DFT results

Al$_3$Co$_4$Si (space group R3, no. 146), (0001) plane strained biaxially by +1.6%, remaining dimensions unchanged; DFT-r2SCAN; density of states within about 0.2 eV of the Fermi level 0.689 states/eV per atom; spin polarisation near the Fermi level -52.14 %; largest spin moment on one atom 0.863 μB
zincblende BP; PBE0@PBE; computed smallest direct gap 4.955 eV [experimental value: BP (F-43m): smallest direct gap 4.25 eV (film, photo- and electroreflectance)]
Mo$_3$KS$_3$ (space group P6$_3$/m, no. 176), (0001) biaxial strain, ε = -1%; PET-OMAD-S+D3(BJ) (machine-learned potential); volume 18.4 Å³ per atom
ordered SnS$_{1.75}$Se$_{0.25}$ (space group P3m1, no. 156), (0001) biaxial strain, ε = +1.2%; DFT (LDA) (remark: doubtful: it includes the strain energy of another functional's geometry); energy relative to the unstrained cell 8.089 meV/atom
NiFe (space group Pm$\bar{3}$m, no. 221); DFT-r2SCAN; net moment 1.91 μB per atom [experimental value: Fe0.5Ni0.5 (alloy, Fm-3m): saturation moment per atom 1.65 μB (magnetisation)]
GeScGaTe$_4$ (space group I$\bar{4}$m2, no. 119), cell parameters taken from GeScSbTe$_4$; DFT-PBE; density of states within about 0.2 eV of the Fermi level 0.639 states/eV per atom
ordered SnS$_{0.5}$Se$_{0.5}$ (space group R$\bar{3}$m, no. 166); DFT (LDA); energy of formation -0.43 eV per atom
Cu3TeS3Cl (space group R3m); LDA+SOC; computed smallest direct gap 0.683 eV
tetragonal HfO$_2$, (001) plane strained biaxially by +4.5%, remaining dimensions unchanged; DFT-PBE; computed band gap 3.85 eV [experimental value: unstrained HfO2 (phase not stated): band gap 5.5 eV (approximate)]
MnS$_2$ (space group Pnnm, no. 58); DFT-PBEsol; longest distance from S to its first shell of neighbours 2.325 Å
hcp Ru, at 4 gigapascals; MACE-MPA-0 (machine-learned potential); bulk modulus 378 GPa [experimental value: Ru (P63/mmc) at ambient pressure: bulk modulus 320.8 GPa (300 K)]
ordered Si$_{0.5}$Ge$_{0.5}$ (space group Ama2, no. 40), uniaxially strained by +2% along [010], zero transverse strain; MACE-MPA-0 (machine-learned potential); lowest optical phonon at the zone centre (negative if imaginary) 83.93 cm⁻¹
Ba2FeMoSe6 (space group I4/m), at 6 GPa; r2SCAN+rVV10; net moment 0.41 μB per atom
MoW$_2$Sn$_2$S$_{10}$, ultrathin sheet; DFT-PBEsol; work function 5.73 eV
TiSe$_2$ (space group P4$_2$/nmc, no. 137), at 2 gigapascals; DFT-PBE; lattice constant a 4.433 Å; lattice constant c 6.412 Å; density 5.423 g/cm³; mean distance to the nearest neighbour 2.561 Å; mean distance from the Ti site to its 4 nearest neighbours 2.561 Å [experimental value: TiSe2 (hexagonal, P-3m1) at ambient pressure: density 5.26 g/cm³]
ordered TlAl$_{0.5}$Ga$_{0.5}$SeTe, ultrathin sheet; HSE06+D3(BJ); computed band gap 1.53 eV
Al$_2$Ni (space group I4/mmm, no. 139), (001) plane strained biaxially by +1%, remaining dimensions unchanged; RPBE; density of states within about 0.2 eV of the Fermi level 0.266 states/eV per atom; mean Fermi velocity 8.115 10⁵ m/s; energy relative to the unstrained cell 2.731 meV/atom; mean in-plane stress, positive in tension 2.816 GPa
Nb$_2$O$_5$ (space group Pmmn, no. 59); DFT-PBEsol; volume 13.9 Å³ per atom [experimental value: Nb2O5 (C2/c): volume 11.91 Å³/atom (diffraction)]
ordered Hf$_{0.5}$Zr$_{0.5}$ReSi (space group Pm, no. 6); PW91; density of states within about 0.4 eV of the Fermi level 0.261 states/eV per atom
In$_3$Se$_2$S, ultrathin sheet; DFT-PBE; ionization potential 6.04 eV
ordered BaTi$_{0.5}$Hf$_{0.5}$O$_3$ (space group Fm$\bar{3}$m, no. 225); revPBE; volume 14.2 Å³ per atom
Cr$_3$LuLiO$_8$ (space group P3m1, no. 156); DFT-r2SCAN; largest spin moment on one atom 2.210 μB
Ca2Si (space group Fm-3m); DFT-r2SCAN; melting point 1461 K
RuOsAs$_4$ (space group P2/m, no. 10), +0.75% axial strain in the [001] direction; DFT-PBE; energy relative to the unstrained cell 1.006 meV/atom; uniaxial stress, positive in tension 2.596 GPa